DFT results

ordered GaTe0.25S0.25Se0.5 in P3m1, I incorporated on the S sublattice (I_S), substituted fraction x = 1/4
functional: PBE+D3(BJ)
calculated widest band gap in the vicinity of the Fermi level: 0.403 eV
calculated occupied-unoccupied gap: 0.000 eV

GeSi2N4 in Pm, neutral vacant N site (Va_N) (site 1 of 8), supercell of 28 atoms
functional: GGA-PBEsol
remark: doubtful: the moment doesn't fit the electron count, so bands are partly filled on this k-mesh
calculated widest band gap in the vicinity of the Fermi level: 1.071 eV
calculated occupied-unoccupied gap: 0.000 eV

ordered ZrSnS2.5Se1.5 in Cm
functional: r²SCAN
calculated widest band gap in the vicinity of the Fermi level: 0.292 eV
calculated occupied-unoccupied gap: 0.292 eV

Rb3Cr2Cl9 in P63/mmc, neutral vacant Rb site (Va_Rb) (12-fold site), supercell of 28 atoms
functional: HSEsol
calculated widest band gap in the vicinity of the Fermi level: 2.759 eV
calculated occupied-unoccupied gap: 0.282 eV
total spin moment m_s of the cell: 11 μ_B
highest spin magnetic moment among all atomic sites: 2.666 μ_B

alpha-LiGaO2 in R-3m
functional: HSE
calculated widest band gap in the vicinity of the Fermi level: 6.208 eV
calculated occupied-unoccupied gap: 6.208 eV
experiment: LiGaO2 (Pna21): band gap 5.2 eV

α-BiFeO3, La incorporated on the Fe sublattice (La_Fe), substituted fraction x = 1/6
functional: r2SCAN+rVV10
calculated widest band gap in the vicinity of the Fermi level: 1.516 eV
calculated occupied-unoccupied gap: 1.516 eV

Lu2NbVO8 in I-4, Eu substituting for Lu (site 2 of 2), 1 in 4
functional: r²SCAN
calculated widest band gap in the vicinity of the Fermi level: 2.053 eV
calculated occupied-unoccupied gap: 0.888 eV

In3Ga2AlN6 in Cm
functional: HSE06@PBE
calculated widest band gap in the vicinity of the Fermi level: 1.743 eV
calculated occupied-unoccupied gap: 1.743 eV

ordered Zr0.75Hf0.25O2 in Pmm2
functional: r²SCAN
calculated widest band gap in the vicinity of the Fermi level: 4.682 eV
calculated occupied-unoccupied gap: 4.682 eV

LaSi2NbO8 in I-4m2
functional: GGA-PBE
calculated widest band gap in the vicinity of the Fermi level: 2.296 eV
calculated occupied-unoccupied gap: 2.296 eV

skippenite (Bi2Se2Te) in R-3m, As substituting for Se, 25% As
functional: PW91
calculated widest band gap in the vicinity of the Fermi level: 0.421 eV
calculated occupied-unoccupied gap: 0.000 eV
experiment: undoped Bi2Se2Te (alloy, R-3m): band gap 0.25 eV (ARPES at 10-80 K)

SnSiO4 in Cmmm, neutral O interstitial, 24-atom cell
functional: HSE
calculated widest band gap in the vicinity of the Fermi level: 3.851 eV
calculated occupied-unoccupied gap: 3.851 eV

CdI2-type HfS2
functional: r2SCAN+D3(BJ)-ATM
calculated widest band gap in the vicinity of the Fermi level: 1.387 eV
calculated occupied-unoccupied gap: 1.387 eV
experiment: band gap 2.0 eV (indirect)

GaAlN2 in Pmc21
functional: PBE+D3
calculated widest band gap in the vicinity of the Fermi level: 2.923 eV
calculated occupied-unoccupied gap: 2.923 eV

Ga4SeS3 in P3m1
functional: HSE06@PBE
calculated widest band gap in the vicinity of the Fermi level: 2.104 eV
calculated occupied-unoccupied gap: 2.104 eV

ordered PbZr0.5Ti0.5O3 in Pmm2, N incorporated on the O sublattice (N_O) (next to 2 Ti), substituted fraction x = 1/24
functional: GGA-PBEsol
calculated widest band gap in the vicinity of the Fermi level: 1.786 eV
calculated occupied-unoccupied gap: 0.117 eV